First-principles data

We ran SevenNet-l3i5 (machine-learned potential) on Zn6SeSTe4 (P3, #143) and found that its shear modulus (Hill average) is 18.82 GPa, its Young's modulus (Hill average) is 49.98 GPa, its elastic constant C11 is 73.20 GPa, its elastic constant C12 is 39.43 GPa, its elastic constant C13 is 28.90 GPa and its elastic constant C33 is 96.11 GPa.
We ran LDA on cubic SiP2 and found that its volume is 15.2 Å³/atom. In experiments on SiP2 (Pa-3), the volume is 15.28 Å³/atom (diffraction).
We ran PBEsol on Sc5GaN6 (C2/m, #12) and found that its density is 4.811 g/cm³, its mean distance to the nearest neighbour is 2.195 Å, its lattice constant a is 16.19 Å, its lattice constant b is 3.133 Å, its lattice constant c is 5.446 Å and its β of the conventional cell is 108.9 °.
We ran PBEsol on Ag3Cu5O4 (Cm) (+1.5% biaxial strain in the (001) plane) and found that its lattice constant a is 6.377 Å, its lattice constant b is 6.065 Å, its lattice constant c is 8.937 Å, its density is 6.887 g/cm³, its mean distance to the nearest neighbour is 1.887 Å and its shortest distance from Ag to its first shell of neighbours is 2.073 Å.
We ran r²SCAN+D3(BJ) on zinc-blende GaN (F-43m, #216) and found that its volume is 11.6 Å³/atom. When GaN (P63mc) is measured, the volume is 11.52 Å³/atom (diffraction).
We ran PBE+D3(BJ) on Te3O4 (Pmmm, #47) and found that its volume is 21.6 Å³/atom.
When a sheet of TiGePTe2 (isotropic in-plane strain of -2%) is calculated with PBEsol+SOC (remark: doubtful), the work function is 4.80 eV.
We ran RPBE on cubic perovskite PbSnO3 and found that its volume is 14.8 Å³/atom. As measured, PbSnO3 (Fd-3m) has a volume of 15.39 Å³/atom (diffraction).
We ran HSE06@PBE on NaPSeTe (P3m1, #156) and found that its calculated band gap is 0.29 eV.
We ran LAK on FeCoSeTe (Pmm2) and found that its density of states within about 0.2 eV of the Fermi level is 0.522 states/eV per atom and its mean Fermi velocity is 3.370 10⁵ m/s.
We ran PBE on PtPb2 (I4/mcm, #140) and found that its volume is 24.5 Å³/atom.
We ran SevenNet-l3i5 (machine-learned potential) on Al2PAs (R3m, #160) ((0001) plane strained biaxially by +1%) and found that its energy relative to the unstrained cell is 2.166 meV/atom and its mean in-plane stress, positive in tension is 1.576 GPa.
We ran PBE on Mg2HfZrO6 (P4/mmm, #123) and found that its formation energy is -2.52 eV/atom.
We ran revPBE on δ3-MoN ((0001) plane strained biaxially by -1%) and found that its calculated band gap is 0.00 eV. As measured, unstrained MoN (P63mc) has a band gap of 0 eV (a metal, no gap).
When ScInSi2O7 (C2, #5) is calculated with LDA, the mean electron effective mass is 0.53 m_e.
When a sheet of InCr3O4Cl4 is calculated with PBEsol (remark: doubtful), the ionization energy is 5.48 eV.